First-principles data

Crystal & Space group & Case & Method & Volume [Å³/atom] & observed \\
\hline
BiKO$_6$Sn$_2$ & No. 38 & ε_[010] = +1%, uniaxial & SevenNet-0+D3(BJ) (machine-learned potential) & 13.9 & - \\
Au$_3$Ca & No. 139 & - & GGA-PBEsol & 19.2 & - \\
BLiO$_2$ & No. 14 & - & GGA-PBEsol & 9.3 & volume = 9.26 Å³/atom (diffraction) \\
WC-type CMo & - & under 6 GPa pressure & GGA-PBE & 10.2 & - \\
O$_6$PbSnSr$_2$ & No. 225 & - & MACE-MPA-0+D3(BJ) (machine-learned potential) & 14.6 & - \\
AlN$_6$Sc$_5$ & No. 12 & - & PET-OMat-S (machine-learned potential) & 11.1 & - \\
S$_4$Se$_3$Zn$_7$ & No. 160 & ordered R3m structure with 14% unlike-atom pairs & GGA-PBE & 21.6 & - \\
WMoS2Se2 & P-6m2 & - & PET-OMAD-S+D3(BJ) (machine-learned potential) & 17.5 & - \\
Al$_4$GaIn$_2$P$_7$ & No. 44 & +1% isotropic strain within the (001) plane & GFN1-xTB (tight binding) & 23.0 & - \\
AgO & P21/c & - & LDA & 12.7 & volume = 13.33 Å³/atom (diffraction) \\
HfO2 & P42/nmc & - & r²SCAN & 10.9 & HfO2 (P21/c): volume = 11.53 Å³/atom (diffraction) \\
ordered In$_{0.6}$Al$_{0.4}$P & No. 160 & - & GGA-PBE & 24.1 & - \\
F$_3$In & No. 221 & -2.4% isotropic strain within the (001) plane & MACE-MPA-0 (machine-learned potential) & 17.8 & unstrained F3In (R-3c): volume = 15.19 Å³/atom (diffraction) \\
CoFe & Cmmm & +0.5% uniaxial strain along [001] & PET-OMat-S (machine-learned potential) & 11.4 & unstrained CoFe (Pm-3m): volume = 11.66 Å³/atom (diffraction) \\
Ag$_2$CoO$_4$Sn & No. 12 & NM calculation & GGA-PBE & 13.4 & - \\
ordered Ti$_{0.5}$Zr$_{0.5}$S$_2$ & No. 156 & ε_[11$\bar{2}$0] = -1.5%, uniaxial & PBE+D3(BJ) & 20.2 & - \\
STeW & No. 187 & +2.4% isotropic strain within the (0001) plane & PET-MAD-S 1.6+D3(BJ) (machine-learned potential) & 22.0 & - \\
ordered Al$_{0.75}$Ga$_{0.25}$Sb & No. 215 & -1% isotropic strain within the (001) plane & GGA-PBE & 30.1 & - \\
Al$_3$As$_2$P & No. 119 & ε_[001] = +3.6%, uniaxial & GFN1-xTB (tight binding) & 21.8 & - \\
ordered Si$_{0.5}$Ge$_{2.5}$N$_4$ & No. 6 & +1% isotropic strain within the (001) plane & SevenNet-l3i5 (machine-learned potential) & 12.5 & - \\
S$_2$Zr & No. 14 & ε_[001] = -0.75%, uniaxial & GGA-PBEsol & 19.8 & - \\
TaSbO5 & Pm & at 12 GPa & LDA & 11.8 & - \\
BiO$_4$Ta & No. 65 & - & SevenNet-l3i5 (machine-learned potential) & 14.5 & BiO4Ta (Pnna): volume = 13.72 Å³/atom (diffraction) \\
ordered Ge$_{0.5}$Si$_{0.5}$O$_2$ & No. 65 & - & PBE+D3 & 8.9 & - \\